First-principles data

thorium nitride bromide (#129)
functional: optB86b-vdW
volume per atom: 21 Å3/atom

Na4P2Se6 (Cmce)
functional: r²SCAN+rVV10
volume per atom: 26 Å3/atom

β-Cu<sub>2</sub>BaS<sub>2</sub>
functional: DFT (PBE)
volume per atom: 19 Å3/atom
experiment: Cu2BaS2 (Pnma): volume 19.67 Å³/atom (diffraction)

post-titanite CaGe<sub>2</sub>O<sub>5</sub>
functional: DFT (r2SCAN)
volume per atom: 11 Å3/atom
experiment: CaGe2O5 (P1): volume 11.28 Å³/atom (diffraction)

Mn<sub>3</sub>GeN (#140)
functional: DFT (r2SCAN)
volume per atom: 13 Å3/atom

HfPdTe<sub>2</sub> (#156)
functional: r²SCAN+rVV10
volume per atom: 28 Å3/atom

AgO<sub>2</sub> (#131)
functional: DFT (r2SCAN)
volume per atom: 16 Å3/atom

LiPd2Zn (Fm-3m)
functional: DFT (PBEsol)
volume per atom: 13 Å3/atom

Zn<sub>3</sub>Tl<sub>2</sub>SeS<sub>4</sub> (#160)
functional: r²SCAN+rVV10
volume per atom: 22 Å3/atom

PbPtO3 (R-3)
functional: DFT (r2SCAN)
volume per atom: 17 Å3/atom

GaSnO<sub>4</sub>B (#31)
functional: r²SCAN+rVV10
volume per atom: 13 Å3/atom

dimercury oxide (#63)
functional: r²SCAN+rVV10
volume per atom: 19 Å3/atom

Sn<sub>3</sub>Cu<sub>3</sub>LiO<sub>8</sub> (#166)
functional: DFT (r2SCAN)
volume per atom: 13 Å3/atom

Na<sub>4</sub>SbH (#36)
functional: DFT (r2SCAN)
volume per atom: 23 Å3/atom

Hf3IrAu2Al3 (P-62m)
functional: DFT (r2SCAN)
volume per atom: 18 Å3/atom

Zn<sub>2</sub>SrSb<sub>2</sub> (#164)
functional: r²SCAN+rVV10
volume per atom: 27 Å3/atom
experiment: volume 27.06 Å³/atom (diffraction)

WTiO<sub>5</sub> (#63)
functional: DFT (r2SCAN)
volume per atom: 13 Å3/atom

Lu2AsO4(N3) (P-1)
functional: r²SCAN+rVV10
volume per atom: 14 Å3/atom

Al<sub>3</sub>AgY (#119)
functional: DFT (r2SCAN)
volume per atom: 20 Å3/atom

Rh<sub>2</sub>NaO<sub>4</sub>H (#164)
functional: DFT (r2SCAN)
volume per atom: 10 Å3/atom

thallium nickelate (#146)
functional: r²SCAN+U
volume per atom: 11 Å3/atom
experiment: TlNiO3 (P21/c): volume 10.66 Å³/atom (diffraction)

Na2TiS3 (Imm2)
functional: r²SCAN+rVV10
volume per atom: 20 Å3/atom

niobium monohydride (#225)
functional: DFT (r2SCAN)
volume per atom: 10 Å3/atom

α-antimony sesquioxide
functional: DFT (r2SCAN)
volume per atom: 18 Å3/atom
experiment: volume 17.17 Å³/atom (diffraction)